CoPtNiSi₃ in Pmm2, -0.5% (100) biaxial strain / r2SCAN meta-GGA / lattice constant a: 3.756 Å / lattice parameter b: 3.777 Å / c: 5.700 Å / density: 8.153 g/cm³ / mean nearest-neighbour (NN) spacing: 2.320 Å / shortest Ni–X distance (X in the first shell): 2.271 Å
BaCuO2 in Cmmm, +0.8% uniaxial strain along [010] / r2SCAN meta-GGA / lattice constant a: 5.659 Å / lattice parameter b: 11.66 Å / c: 3.715 Å / density: 6.308 g/cm³ / mean nearest-neighbour (NN) spacing: 2.153 Å / shortest Ba–X distance (X in the first shell): 2.685 Å
P<sub>4</sub>SO<sub>6</sub> in P2<sub>1</sub>/c, No. 14, under an applied pressure of 3 GPa / r2SCAN+D3(BJ) / lattice constant a: 7.911 Å / lattice parameter b: 8.579 Å / c: 8.892 Å / density: 2.777 g/cm³ / mean nearest-neighbour (NN) spacing: 1.643 Å / shortest P–X distance (X in the first shell): 1.586 Å
RaSr<sub>2</sub>Cd<sub>6</sub>As<sub>6</sub> in P-31m, No. 162 / r2SCAN meta-GGA / lattice constant a: 7.827 Å / c: 7.629 Å / density: 6.257 g/cm³ / mean nearest-neighbour (NN) spacing: 2.819 Å
C<sub>5</sub>H<sub>3</sub>I<sub>2</sub>N in Fmm2, No. 42 / HSE06+D3 / lattice constant a: 6.998 Å / lattice parameter b: 17.26 Å / c: 6.223 Å / density: 2.923 g/cm³ / mean nearest-neighbour (NN) spacing: 1.332 Å / shortest C–X distance (X in the first shell): 1.080 Å [experiment: a = 6.804, b = 17.011, c = 6.196 Å (148 K, diffraction, on the paper's own axes)]
C<sub>10</sub>H<sub>6</sub>S<sub>2</sub> in P-1, No. 2, under an applied pressure of 1 GPa / r2SCAN+D3(BJ) / lattice constant a: 5.629 Å / lattice parameter b: 7.299 Å / c: 9.353 Å / density: 1.690 g/cm³ / mean nearest-neighbour (NN) spacing: 1.220 Å / shortest H–X distance (X in the first shell): 1.076 Å
oxammite (C<sub>2</sub>H<sub>10</sub>N<sub>2</sub>O<sub>5</sub>), (100)-plane biaxial strain: +1.6% / HSE06+D3 / lattice constant a: 7.817 Å / lattice parameter b: 10.42 Å / c: 3.755 Å / density: 1.543 g/cm³ / mean nearest-neighbour (NN) spacing: 1.096 Å / shortest H–X distance (X in the first shell): 0.984 Å [experiment: C2H10N2O5 (P21212): a = 8.027, b = 10.298, c = 3.816 Å (diffraction, on the paper's own axes)]
Mn<sub>3</sub>GaVSe<sub>8</sub> in R3m, No. 160 / GGA-PBEsol (remark: doubtful) / lattice constant a: 7.136 Å / c: 16.86 Å / density: 6.147 g/cm³ / mean nearest-neighbour (NN) spacing: 2.385 Å / shortest Mn–X distance (X in the first shell): 2.376 Å / first-shell Mn bond distance (max.): 2.861 Å